Computed values

Within HSE06@PBE, a two-dimensional (2D) nanosheet of Bi1 Sb3 Se3 Te3 (space group Pm, #6) (2 layers) is found to have a calculated band gap of 0.63 eV.

Within HSE03, a film with its surfaces parallel to the (110) planes of Mg2 Pb1 (about 10 Å thick, with Sn for the outermost Pb) is found to have a calculated band gap of 0.25 eV.

The (100) surface of Pb4 S5 Sn1 (space group I4/mmm, #139) (8.5 Å film) was studied in HSEsol, where its calculated band gap equals 1.70 eV. Experimentally, bulk Pb0.8Sn0.2S (alloy, Pnma) has a band gap of 1.22 eV (295 K, diffuse reflectance).

The (010) surface of C1 Ge4 Si3 Sn2 (space group Imm2, #44) (4.0 Å film) was studied in r2SCAN, where its calculated band gap equals 0.00 eV.

Cl4 K2 Pd1 (space group P4/mmm, #123) was studied in GW (G₀W₀@PBE), where its calculated band gap equals 3.98 eV. Experiment gives Cl4 K2 Pd1 (P4/mmm) an optical gap of 1.83 eV (single crystal, 8 K, optical absorption).

Within HSE06, the (100) surface of alpha-cristobalite GeO2 (space group P41212, #92) (9.9 Å film) is found to have a calculated band gap of 4.97 eV. As measured, bulk GeO2 (rutile, P42/mnm) has a band gap of 4.68 eV.

A film with its surfaces parallel to the (001) planes of Br2 Ca1 (about 11 Å thick) was studied in HSE06, where its calculated band gap equals 5.23 eV.

The (100) surface of tetragonal SrTiO3 (space group I4/mcm) (8.2 Å film) was studied in PBEsol, where its calculated band gap equals 2.47 eV. In experiments on bulk SrTiO3 (perovskite, I4/mcm), the band gap is 3.26 eV (single crystal, 3 K, optical absorption).